Simulation summary

Calculations on ordered PdSe0.75S1.25 (R3) with PBE (remark: doubtful: the cell and its end members may not have kept one structure) yield a mixing energy relative to PdSe2 and PdS2 in the Pa-3 structure of 17.63 meV per atom.

With PBE, we obtain for a neutral Sc-on-Cr antisite in ScCrO3 (R3c) (40-atom cell) a net magnetic moment of the simulation cell (spin only) of 21 μ_B and a largest local magnetic moment (spin contribution) of 2.782 μ_B.

Experiment gives unstrained WSe2 (2H, P63/mmc) a band gap of 1.2 eV. Calculations on WSe2 (P6_3/mmc) (-4.5% biaxial strain in the (0001) plane) with GFN1-xTB (tight binding) yield a computed largest E_g near the Fermi energy of 0.828 eV and a computed energy gap between occupied and unoccupied states of 0.828 eV.

With rev-vdW-DF2, we obtain for WZr2MoSe8 (Pmm2) a mean Zr–neighbor distance (6 nearest neighbors) of 2.680 angstrom.